WMoC (tungsten molybdenum carbide) in I4̄m2 by PET-OMAD-S (machine-learned potential) => elastic tensor component C44 111.1 GPa, Poisson's ratio ν_H in the Hill approximation 0.294, isotropic aggregate V_P 5.956 km/s, transverse elastic wave velocity in the polycrystal 3.218 km/s, θ_D^el 463.9 K
C₂SiTa in P4̄m2 by SevenNet-0 (machine-learned potential) => elastic tensor component C44 58.04 GPa, Poisson's ratio ν_H in the Hill approximation 0.352, isotropic aggregate V_P 5.300 km/s, transverse elastic wave velocity in the polycrystal 2.532 km/s, θ_D^el 367.4 K
GaGeHSr in P3m1 by PET-OMAD-S (machine-learned potential) => elastic tensor component C44 36.03 GPa, Poisson's ratio ν_H in the Hill approximation 0.225, isotropic aggregate V_P 4.239 km/s, transverse elastic wave velocity in the polycrystal 2.525 km/s, θ_D^el 314.4 K
Mg3Sb2 in P-3m1 by DFT (PBEsol) => elastic tensor component C44 15.84 GPa, Poisson's ratio ν_H in the Hill approximation 0.322, isotropic aggregate V_P 4.145 km/s, transverse elastic wave velocity in the polycrystal 2.123 km/s, θ_D^el 239.5 K; vs measured: longitudinal speed of sound = 3.79 km/s, transverse speed of sound = 1.984 km/s (polycrystal, resonant ultrasound spectroscopy), Debye temperature = 241 K (single crystal, calorimetric, T^3 term of low-temperature heat capacity)
Al3BN2P2 in P-4m2 by MACE-MPA-0+D3(BJ) (machine-learned potential) => elastic tensor component C44 96.59 GPa, Poisson's ratio ν_H in the Hill approximation 0.273, Vickers hardness H_V from an empirical formula 10.83 GPa, isotropic aggregate V_P 8.797 km/s, transverse elastic wave velocity in the polycrystal 4.918 km/s, θ_D^el 698.2 K
MoNbAlC (molybdenum niobium aluminum carbide) in P6̄m2 by SevenNet-l3i5 (machine-learned potential) => elastic tensor component C44 76.86 GPa, Poisson's ratio ν_H in the Hill approximation 0.320, isotropic aggregate V_P 6.056 km/s, transverse elastic wave velocity in the polycrystal 3.114 km/s, θ_D^el 427.9 K
Al₂AsP in P4̄m2 by PET-OMAD-S (machine-learned potential) => elastic tensor component C44 50.36 GPa, Poisson's ratio ν_H in the Hill approximation 0.283, Vickers hardness H_V from an empirical formula 5.817 GPa, isotropic aggregate V_P 6.445 km/s, transverse elastic wave velocity in the polycrystal 3.543 km/s, θ_D^el 422.0 K
c-BP, P = 10 GPa by DFT (PBEsol) => elastic tensor component C44 205.8 GPa, Poisson's ratio ν_H in the Hill approximation 0.168, isotropic aggregate V_P 11.78 km/s, transverse elastic wave velocity in the polycrystal 7.440 km/s, θ_D^el 1098 K; vs measured: BP (F-43m) at ambient pressure: C44 = 190 GPa (single crystal, picosecond interferometry at room temperature), Poisson's ratio = 0.19, Debye temperature = 985 K